Calculated properties

Within r2SCAN meta-GGA, Au₂Ti₆N₅ (#166) is found to have a volume of 11 Å³ per atom.

Ni₃In₂Ge (#191) was studied in r2SCAN meta-GGA, where its volume equals 16 Å³ per atom.

Y6ZrTe8 (P-1) was studied in r2SCAN meta-GGA, where its volume equals 30 Å³ per atom.

Within r²SCAN+U+rVV10, NaNi2AlO6 (Cmcm) is found to have a volume of 11 Å³ per atom.

Within r²SCAN+rVV10, CdGe₁₁Se₁₂ (#26) is found to have a volume of 24 Å³ per atom.

Within r2SCAN meta-GGA, Er3O4I (P4/mmm) is found to have a volume of 17 Å³ per atom.

Within HSE06 hybrid DFT, La₇Cu₁₆InO₃₂ (#3) is found to have a volume of 12 Å³ per atom.

Sc₄SiN₃ (#194) was studied in r²SCAN+rVV10, where its volume equals 13 Å³ per atom.

Within HSE06 hybrid DFT, Zn₁₀Ti₁₉O₄₈ (#1) is found to have a volume of 11 Å³ per atom.

Within HSE06 hybrid DFT, MgMn₄Ta₄Nb₄O₂₄ (#1) is found to have a volume of 12 Å³ per atom.

Within r2SCAN meta-GGA, CsBaTa₃Ru₈In₂Sn₅ (#25) is found to have a volume of 23 Å³ per atom.

Within r²SCAN+rVV10, ordered Hg₀.₂₅Zn₀.₇₅ (#194) is found to have a volume of 17 Å³ per atom.

Within r2SCAN meta-GGA, Zn₃GeAs₂S₂ (#115) is found to have a volume of 21 Å³ per atom.

Within r2SCAN meta-GGA, Ti₂SnO₆ (#136) is found to have a volume of 11 Å³ per atom.

Within r2SCAN meta-GGA, ScNbN (#129) is found to have a volume of 14 Å³ per atom.

Hf4Zr3SbO16 (P1) was studied in r2SCAN meta-GGA, where its volume equals 11 Å³ per atom.

Within r2SCAN meta-GGA, LiIr2Si2 (I4/mmm) is found to have a volume of 16 Å³ per atom.

When Li2TeO4 (P4122) is measured, the volume is 10.82 Å³/atom (diffraction). Within r²SCAN+rVV10, lithium tellurate (Li₂TeO₄) (#15) is found to have a volume of 11 Å³ per atom.

Within HSE06 hybrid DFT, Hg₈Cd₇PdO₁₆ (#14) (spin polarization neglected) is found to have a volume of 17 Å³ per atom.

Pb₈Ti₁₅MoO₄₀ (#6) was studied in r²SCANh, where its volume equals 13 Å³ per atom.

Mn₃Zn₃B (#227) was studied in r2SCAN meta-GGA, where its volume equals 13 Å³ per atom.

Within r2SCAN meta-GGA, BaTe₄ (#14) is found to have a volume of 37 Å³ per atom.

ordered Cs₀.₅Na₀.₅Sr₃Nb₈O₁₆ (#6) was studied in r2SCAN meta-GGA, where its volume equals 14 Å³ per atom.

Ge2MoO6 (Pbcn) was studied in r²SCAN+U, where its volume equals 10 Å³ per atom.